{"compound": "Zn2STe", "space_group": "P-4m2", "system": "-1.5% biaxial strain in the (001) plane", "method": "PBEsol+D3(BJ)+U", "mean atomic volume [Å^3/atom]": 22}
{"compound": "zinc-blende AlP", "space_group": "F-43m", "method": "HSE06@PBE", "calculated energy band gap [eV]": 2.3, "expt.": "band gap = 2.45 eV (zincblende, 298 K, indirect)"}
{"compound": "GeSi3VW", "space_group": "P4mm", "method": "DFT (PBEsol)", "density of states N(E) averaged over approximately EF ± 0.2 eV [states/eV per atom]": 0.315, "Hill-averaged shear modulus GH [GPa]": 163.4, "polycrystalline Young's modulus (Hill) [GPa]": 383.8, "single-crystal elastic constant C11 [GPa]": 332.9, "single-crystal elastic constant C12 [GPa]": 147.2, "single-crystal elastic constant C13 [GPa]": 92.89}
{"compound": "Ru2Ta3Ti", "space_group": "P4/mmm", "method": "DFT (PBEsol)", "remark": "without LO-TO splitting", "highest optical phonon frequency at Γ [cm^-1]": 281}
{"compound": "rock-salt ZrC", "space_group": "Fm-3m", "method": "DFT (PBE)", "density of states N(E) averaged over approximately EF ± 0.4 eV [states/eV per atom]": 0.159}
{"compound": "AgSbTe2", "space_group": "R-3m", "method": "DFT (PBEsol)", "cell parameter a [Å]": 4.282, "c-axis lattice parameter [Å]": 20.37, "calculated density [g/cm3]": 7.466, "mean nearest-neighbour distance [Å]": 2.966, "expt.": "a = 4.295, c = 21.073 Å (neutron powder diffraction); AgSbTe2 (Fm-3m): density = 7.12 g/cm³ (X-ray density)"}
{"compound": "CaPt5", "space_group": "P6/mmm", "method": "revPBE", "density of states N(E) averaged over approximately EF ± 0.2 eV [states/eV per atom]": 0.632}
{"compound": "CsCl-type CaPd", "method": "DFT (PBEsol)", "calculated density [g/cm3]": 5.824, "mean nearest-neighbour distance [Å]": 3.005, "cell parameter a [Å]": 3.470, "mean bond length between the Pd site and its 8 nearest neighbours [Å]": 3.005, "expt.": "a = 3.518 Å (cP2)"}